DFT results

O₉SrV₄ (P4/n, no. 85) by DFT (r2SCAN) => bulk modulus 55 GPa
N₈Si₆Sr (Imm2, no. 44) by r²SCAN+rVV10 => magnetic moment 0.00 μB per atom
Ba₂F₂O₂ (C2/m, no. 12) by DFT (r2SCAN) => shear modulus 30 GPa, Young's modulus 78 GPa
AsMnRh (P6̄2m, no. 189) by DFT (r2SCAN) => volume 15.0 Å³ per atom; vs measured: volume 15.02 Å³/atom (diffraction)
Al₉Co₃Y₂ (Cmcm, no. 63) by DFT (r2SCAN) => volume 15.5 Å³ per atom; vs measured: volume 15.83 Å³/atom (diffraction)
CdHg₂SSe₂ (Cmc2₁, no. 36) by r²SCAN+rVV10 (remark: without spin-orbit coupling) => computed band gap 0.09 eV
CsLiCl2 (P4/nmm) by hybrid DFT (HSE06) => computed least direct gap 6.71 eV, computed band gap with spin-orbit coupling 6.48 eV
antifluorite potassium hexachlorostannate by AFQMC on cohesion (against r²SCAN+rVV10) => correction by AFQMC to the cohesive energy -0.03 eV per atom
CsS₄ (Pbcm, no. 57) by r²SCAN+rVV10 => volume 28.7 Å³ per atom
In2Te (P-3m1) by r²SCAN+rVV10 => bulk modulus 31 GPa
AlO₆Sc₃ (R3̄, no. 148), along: 0 0 1 by DFT-PBEsol => ideal tensile strength 26.4 GPa, tensile strain at the peak stress 16 %
Ga₄LiSc₃ (I4/mmm, no. 139) by DFT (r2SCAN) => formation energy -0.56 eV per atom